Compound & Space group & System & Theory & Remark & Result & experiment \\
\hline
GeSb$_{4}$Se$_{4}$ & P-3m1, no. 164 & - & r²SCAN+rVV10 & - & ρ$_{calc}$ 5.94 g/cm³; formation energy ΔE$_{cp}$ relative to the most competing phases 36 meV per atom; cohesion energy 3.07 eV/atom; density of states at the Fermi level 0.01 per eV per atom & - \\
Sc2Pd & Fd-3m & - & r²SCAN+rVV10 & - & Drude plasma frequency for E ∥ a 0.90 eV; plasma frequency along the b axis 0.90 eV; plasma energy along the c direction 0.90 eV; max. eigenvalue of the ω$_{p}$ tensor 0.90 eV & - \\
ZnNiFe$_{4}$O$_{8}$ & F-43m, no. 216 & - & r²SCAN+U, with HSE06's ε∞ & - & maximum phonon frequency ω$_{max}$ at Γ (with NAC) 664 1/cm; largest principal refractive index 2.22 & - \\
ordered Sn$_{0.75}$Ge$_{0.25}$O$_{2}$ & P3$_{2}$21, no. 154 & - & DFT-HSE06 & - & calculated E$_{g}$ 3.76 eV & - \\
CdBeSe2 & Pna21 & - & Boltzmann equation in r²SCAN & - & proportion of κ$_{L}$ due to wave-like phonon tunnelling at 300 K (Boltzmann equation, r2SCAN) 1.82 %; κ$_{L}$,max/κ$_{L}$,min at 300 K (r2SCAN, BTE) 1.17; smallest eigenvalue of the κ$_{L}$ tensor at 300 K (r2SCAN-BTE) 6.08 W/(m·K); mean relative phonon linewidth at 300 K (BTE, r2SCAN) 0.95 %; avg. lattice thermal conductivity (LTC) at 300 K with the r2SCAN meta-GGA 6.6 W/(m·K) & - \\
DySnSbO$_{6}$ & P312, no. 149 & - & DFT-HSE06 & 4f levels left out & calculated lowest direct bandgap 5.17 eV; bandgap calculated with spin–orbit coupling (SOC) 5.00 eV & - \\
Mg$_{2}$GaSbO$_{6}$ & R3, no. 146 & - & DFT-r2SCAN & - & highest piezoelectric coupling k² for thickness-longitudinal vibration 0.2 %; highest longitudinal piezoelectric charge constant 1.3 pC/N; maximum longitudinal piezoelectric constant e$_{33}$ 0.25 C m⁻²; largest transverse piezoelectric stress coefficient e$_{31}$,f of a film clamped in plane 0.20 C m⁻²; largest g$_{33}$ over all crystal orientations 14.9 mV m/N; (e$_{31}$,f²/ε)_max 0.4 GPa & - \\
Li$_{2}$PbGeS$_{4}$ & I-42m, no. 121 & - & PBEsol, harmonic & - & lowest zone-centre optic phonon wavenumber calculated with PBEsol (negative when imaginary) 41 1/cm; PBEsol maximum zone-center phonon frequency without the nonanalytic term 391 1/cm; lowest cell-doubling zone-boundary phonon frequency from PBEsol (imaginary frequencies given as negative) 27 1/cm; largest imaginary phonon frequency from PBEsol (shown as negative, 0 if none) 0 1/cm; maximum lattice vibrational frequency at the PBEsol level 436 1/cm; average phonon frequency (PBEsol) 217 1/cm & - \\
A15 Nb$_{3}$Rh & - & - & DFT-r2SCAN & - & London magnetic penetration depth of the defect-free crystal (r2SCAN plus any SOC correction) 61 nm; intrinsic coherence length ξ$_{0}$ (r²SCAN, SOC-corrected where applicable) 1000 nm; product λ⟨ω²⟩ of EPC constant and mean square phonon frequency in r2SCAN, with any SOC correction 148 meV²; ω$_{log}$ 17.7 meV & - \\
Cu$_{3}$GeSe$_{4}$ & I-42m, no. 121 & - & DFT-r2SCAN & - & phonon-limited resistivity at 300 K along the most conductive direction (r2SCAN) 29.51 μΩ-cm; r2SCAN electrical resistivity anisotropy ratio (max/min) 1.04; phonon-limited resistivity at 77 K from the Ziman formula (r2SCAN) 5.21 μΩ-cm; temperature coefficient of resistivity (TCR) due to electron-phonon scattering at 300 K, calculated with r2SCAN 0.358 % per K; Drude mean free time of electrons at 300 K from the r2SCAN functional 17.9 fs; intraband plasma energy at the r2SCAN level 3.02 eV & - \\
YAgW$_{2}$O$_{8}$ & C2/m, no. 12 & - & DFT-HSE06 & - & magnetic moment 0.00 Bohr magnetons per atom & - \\
delta-AuSn & P6$_{3}$/mmc, no. 194 & - & r²SCAN, for the best-conducting or the mean polarisation & - & lowest plasmon energy ħω_p (highest-conductivity or averaged polarization) 11.80 eV & - \\
Na$_{2}$Ti$_{3}$O$_{7}$ & P2$_{1}$/m, no. 11 & - & r²SCANh & - & calculated lowest direct bandgap 4.54 eV; ρ$_{calc}$ 3.49 g/cm³; formation energy ΔE$_{cp}$ relative to the most competing phases 7 meV per atom & optical gap 3.7 eV (pristine, undoped, UV-vis diffuse reflectance), density 3.425 g/cm³ (298 K) \\
Ti$_{3}$Al$_{2}$O & P4$_{1}$32, no. 213 & - & DFT-r2SCAN & - & r2SCAN square-wire resistivity ρ (w = 8 nm, T = 300 K, any SOC correction included) 156.1 μΩ-cm; Drude relaxation time at 300 K 18.5 fs; ρ$_{ph}$(77 K) from Ziman's formula (r2SCAN, with any SOC correction) 7.54 μΩ-cm; intraband plasma energy at the r2SCAN level 1.58 eV; d ln ρ$_{e}$-ph/dT at T = 300 K (r2SCAN, SOC-corrected where applicable) 0.419 % per K; r2SCAN electrical resistivity anisotropy ratio (max/min, including any SOC correction) 1.00 & - \\
VCrB$_{4}$ & P6/mmm, no. 191 & - & DFT-r2SCAN & - & ρ$_{calc}$ 5.15 g/cm³; formation energy ΔE$_{cp}$ relative to the most competing phases 0 meV per atom; cohesion energy 6.05 eV/atom; density of states at the Fermi level 0.32 per eV per atom & - \\
V$_{8}$O & P4$_{2}$/mnm, no. 136 & - & r²SCAN, with independent particles & - & thin-film extinction coefficient (k) at λ = 193 nm 2.37; 193 nm refractive index (RI) of the film 0.82 & - \\
orthorhombic SiAs$_{2}$ & - & - & r²SCAN+rVV10 & - & magnetic moment 0.00 Bohr magnetons per atom & - \\
(010) ZrVO$_{4}$ surface & P2/c, no. 13 & - & DFT-r2SCAN & - & E$_{surf}$ 0.96 J m⁻² & - \\
BaLaCuTe3 & Pnma & - & r²SCAN+rVV10 & - & highest principal lattice thermal conductivity (LTC) at 300 K from an r2SCAN phonon BTE calculation 1.77 W/(m·K) & - \\
Cd$_{2}$FeSbO$_{6}$ & P2$_{1}$/c, no. 14 & temperature: 300 & DFT-r2SCAN & - & four-phonon (4ph) share of scattering among the phonons responsible for heat transport at 300 K from the Peierls–Boltzmann equation in r2SCAN 13.7 %; phonon mean free path at 50% cumulative lattice thermal conductivity at 300 K (BTE, r2SCAN) 47.3 nm & - \\
Sc$_{5}$Sb$_{3}$ & P6$_{3}$/mcm, no. 193 & - & DFT-r2SCAN & - & E$_{f}$ -0.96 eV/atom & Sc5Sb3 (Pnma): formation enthalpy -763 kJ/mol (give or take 0.029, at 298 K, by direct synthesis calorimetry) \\
ilmenite-type CoTiO$_{3}$ & - & - & r²SCAN+U & - & G 77 GPa; E 204 GPa & - \\
ordered Mg$_{0.5}$Hg$_{0.5}$Te & I-42d, no. 122 & temperature: 300 & DFT-PBEsol & - & lattice thermal conductivity along the most conductive direction at 300 K from the Boltzmann transport equation with PBEsol 0.95 W/(m·K); average lattice thermal conductivity of the isotopically pure crystal at 300 K (BTE, PBEsol) 0.95 W/(m·K); 4ph share of the total scattering rate of heat-carrying phonons in a PBEsol phonon BTE calculation at 300 K 31.1 %; phonon mean free path at 50% cumulative lattice thermal conductivity at 300 K (BTE, PBEsol) 65.1 nm; lattice thermal conductivity along the a axis at 300 K from the Boltzmann transport equation with the PBEsol functional 0.95 W/(m·K); BTE-calculated LTC parallel to the b axis at 300 K using the PBEsol functional 0.95 W/(m·K) & - \\
Gd$_{2}$Ni$_{2}$O$_{5}$ & C2/c, no. 15 & - & DFT-r2SCAN & - & G 62 GPa; E 164 GPa & - \\